Nd2Hf2O7 pyrochlore: theory against experiment

Density
- expt.: 8.38 g/cm³
- calculated, GGA-PBE: 8.214 g/cm³
- calculated, r²SCAN: 8.28 g/cm³
- calculated, HSE: 8.3 g/cm³

Band gap
- expt.: 5.0 eV (single crystal, ultraviolet absorption)
- calculated, B3LYP+D3(BJ)-ATM: 5.21 eV
- calculated, GGA-PBE: 0.59 eV
- calculated, r2SCAN+D3(BJ): 1.93 eV
- calculated, LDA+U: 3.64 eV

Lattice constant a
- expt.: 10.648 Å (pyrochlore)
- calculated, GGA-PBE: 10.7 Å